Simulation summary

[GGA-PBE] Co4NiSi10 (space group Immm), shear strain of +1.8% between the [100] and [001] directions: calculated VBM–CBM gap = 0.0 eV
[GGA-PBE] ordered Ge1.5Sn1.5N4 (space group Pm) (remark: doubtful): reciprocal of the direction-averaged inverse hole effective mass = 1.635 mₑ
[SevenNet-l3i5 (machine-learned potential)] O6Sc2SrZr (space group I-42m) (remark: without LO-TO splitting): highest phonon wavenumber at q = 0 (without LO–TO splitting) = 729 cm-1
[MACE-MPA-0 (machine-learned potential)] Cu5In3O4 (space group Cm): V/N = 16 A^3/atom
[RPBE] CdSb2Sn (space group R3m), -4.5% equibiaxial strain in (0001): density of states within about 0.2 eV of the Fermi energy = 0.238 states/eV per atom, mean Fermi velocity ⟨vF⟩ = 5.487 10⁵ m/s
[r²SCAN] AgMo3 (space group P2/m): V/N = 16 A^3/atom
[PET-OMat-S+D3(BJ) (machine-learned potential)] chalcopyrite CuGaS2 (space group I-42d): V/N = 18 A^3/atom; vs measured: volume = 18.72 Å³/atom (diffraction)
[rev-vdW-DF2] GeH2 (space group P212121): V/N = 13 A^3/atom
[GGA-PBE] 19H-CSi, +2% equibiaxial strain in (10-10): V/N = 11 A^3/atom; vs measured: unstrained CSi (P3m1): volume = 10.34 Å³/atom (diffraction)
[r²SCAN] hexagonal close-packed Zn, at 10 GPa (remark: doubtful): mean Fermi velocity ⟨vF⟩ = 14.89 10⁵ m/s
[GGA-PBE] ordered NiGe0.5Si0.5 (space group Pmn2_1), under uniaxial strain of -1.2% in the [001] direction: V/N = 13 A^3/atom
[rigid-ion Morse (force field)] Ba3O9Sn2Zr (space group Cmmm): bulk modulus B = 162 GPa
[MACE-MPA-0+D3(BJ) (machine-learned potential)] ScGa3O6 (space group R3): second-order elastic constant C44 = 71.44 GPa
[rev-vdW-DF2] WMoTe4 (space group P-6m2) (remark: doubtful): reciprocal of the direction-averaged inverse hole effective mass = 0.548 mₑ
[r2SCAN+rVV10] ordered Cs2Zn0.5Hg0.5Cl4 (space group Pm) (remark: doubtful): reciprocal of the direction-averaged inverse hole effective mass = 1.326 mₑ
[vdW-DF-C09] CuIPZn (space group Pmm2), at 1 GPa: density of states within about 0.2 eV of the Fermi energy = 0.358 states/eV per atom, mean Fermi velocity ⟨vF⟩ = 4.480 10⁵ m/s
[GGA-PBEsol] L12 Au3Fe (remark: not the ground state): softest optical mode frequency at q = 0 (negative if unstable) = 74.73 cm-1
[MACE-MPA-0 (machine-learned potential)] alpha-MoSi2 (space group I4/mmm): V/N = 14 A^3/atom; vs measured: volume = 13.42 Å³/atom (diffraction)
[WC] ordered HgS0.25Se0.75 (space group P3m1), +2.4% equibiaxial strain in (0001): calculated VBM–CBM gap = 0.0 eV
[optB86b-vdW] ordered Zn0.5Hg0.5Se0.5Te0.5 (space group R3m) (remark: doubtful: it includes the strain energy of another functional's geometry): formation energy = -0.3 eV per atom
[PBE+D3(BJ)] ordered Sn0.5Ge0.5SSe (space group Pm): unit cell dimension a = 5.868 angstrom, b = 3.635 angstrom, unit cell dimension c = 6.309 angstrom, D_calc = 5.102 g/cc, ⟨dNN⟩ = 2.528 angstrom, cell angle beta (conventional cell) = 90.11 degrees
[PBE+U] Mn2O9Sr3Zr (space group P6_3/mmc): V/N = 13 A^3/atom
[PET-MAD-S 1.6 (machine-learned potential)] Al5GaN6 (space group P31m): bulk modulus B = 193 GPa
[GGA-PBEsol] S6Sn2Ti, 2D sheet: formation energy = -0.7 eV per atom